Simulation summary

When L12 Ni3Fe in Pm-3m (+1.2% biaxial strain in the (001) plane) is calculated with AM05, the density of states within about 0.2 eV of the Fermi level is 0.733 states/eV per atom, the mean Fermi velocity is 3.251 10⁵ m/s, the spin polarisation near the Fermi level is -58.87 % and the largest spin moment on one atom is 2.770 μB. In the lab, unstrained Ni3Fe (Cu3Au type, Pm-3m) shows an ordered moment of 2.97 μB (for Fe, ordered, neutron diffraction). We ran PBE on Na2Se in P63/mmc (at 0.5 GPa) and found that its lowest optical phonon at the zone centre (negative if imaginary) is -42.25 cm⁻¹. We ran PBE on WRe in Cmmm and found that its density of states within about 0.2 eV of the Fermi level is 0.843 states/eV per atom and its mean Fermi velocity is 6.823 10⁵ m/s. When monoclinic ScNbP₂Br₂ in Pm, No. 6 is calculated with LDA (remark: doubtful: it includes the strain energy of another functional's geometry), the formation energy is -0.99 eV/atom. When rhombohedral Sn₃PtS₇Se in R3m, No. 160 ([0001] axis strained uniaxially by +0.5%) is calculated with HSE06@PBE, the calculated band gap is 1.49 eV. When In2MnFeO6 in P-6m2 (+3% biaxial strain in the (0001) plane) is calculated with PET-OMat-S (machine-learned potential), the volume is 12.6 Å³/atom. When hexagonal ordered Mo₀.₅W₀.₅Te₂ in P6̄m2, No. 187 is calculated with MS2, the electron effective mass is 0.46 m_e. When tetragonal BaSrHf₂O₆ in P4/mmm, No. 123 (ordered, space group P4/mmm, 33% unlike pairs) is calculated with MACE-MPA-0 (machine-learned potential), the volume is 14.5 Å³/atom. When hexagonal CdSe in P6̄m2, No. 187 is calculated with PBE+D4, the volume is 23.8 Å³/atom. Experimentally, CdSe (P63mc) has a volume of 28.05 Å³/atom (diffraction). We ran GW (G0W0 from PBE) on anatase-type SnO₂ and found that its calculated smallest direct gap is 3.878 eV. Measurements on SnO2 (tetragonal, P42/mnm) find a band gap of 3.6 eV. We ran PBE+D3(BJ) on trigonal Se in P3₁21, No. 152 (+0.75% (0001) biaxial strain) and found that its lattice constant a is 4.074 Å, its lattice constant c is 5.111 Å, its density is 5.355 g/cm³, its mean distance to the nearest neighbour is 2.441 Å, its shortest distance from Se to its first shell of neighbours is 2.441 Å and its longest distance from Se to its first shell of neighbours is 2.441 Å. Experiment gives unstrained Se (hexagonal-rhombohedral, gray, P3121) a density of 4.8 g/cm³. Experiment gives unstrained Se (trigonal A8, P3121) a = 4.364, c = 4.959 Å (298 K). We ran PET-MAD-S 1.6 (machine-learned potential) on rhombohedral ordered PbS₀.₇₅Se₀.₂₅ in R3̄m, No. 166 ([0001] axis strained uniaxially by -2.4%) (remark: without LO-TO splitting) and found that its highest zone-center phonon is 236 cm-1. When hexagonal Al₃V₃N₈ in P6̄, No. 174 is calculated with LDA, the volume is 12.2 Å³/atom. We ran PBEsol on tetragonal BaSrNb₂O₆ in P4/mmm, No. 123 (-0.75% (001) biaxial strain) and found that its lattice constant a is 4.020 Å, its lattice constant c is 8.139 Å, its density is 6.398 g/cm³, its mean distance to the nearest neighbour is 2.178 Å, its shortest distance from Nb to its first shell of neighbours is 2.003 Å and its longest distance from Nb to its first shell of neighbours is 2.067 Å. When tetragonal Na₃VO₄ in I4̄2m, No. 121 is calculated with PET-MAD-S 1.6 (machine-learned potential), the volume is 14.7 Å³/atom. When orthorhombic Ni₃Cu₃Si₂ in Pmm2, No. 25 is calculated with PBEsol, the volume is 10.9 Å³/atom. We ran MACE-MPA-0 (machine-learned potential) on orthorhombic Pb₅CdS₄Se₂ in Amm2, No. 38 (remark: doubtful: it includes the strain energy of another functional's geometry) and found that its formation energy is -0.44 eV/atom. When Bi3AlO6 in R3 is calculated with PBE, the formation energy is -1.55 eV/atom. When ScBAlN3 in P3m1 is calculated with r2SCAN, the volume is 10.2 Å³/atom. When hexagonal KNa₃GdPb₆ in P6₃/mmc, No. 194 is calculated with PBE+U, the lattice constant a is 10.81 Å and the lattice constant c is 7.174 Å. We ran SevenNet-l3i5 (machine-learned potential) on PbHfO3 in Cm and found that its volume is 14.6 Å³/atom. Experimentally, PbHfO3 (Pbam) has a volume of 14.12 Å³/atom (diffraction). We ran PBEsol on tetragonal PtNi₂ in I4/mmm, No. 139 and found that its formation energy is -0.03 eV/atom. We ran PBEsol on monoclinic WGeSi₂O₈ in C2/m, No. 12 ([010] axis strained uniaxially by +1%) and found that its longest distance from W to its first shell of neighbours is 1.979 Å and its mean transverse strain is -0.293 %. When trigonal Ag₂PbGeO₄ in P3̄m1, No. 164 (external pressure of 2 GPa) is calculated with PBE+D3(BJ), the density of states within about 0.2 eV of the Fermi level is 0.360 states/eV per atom.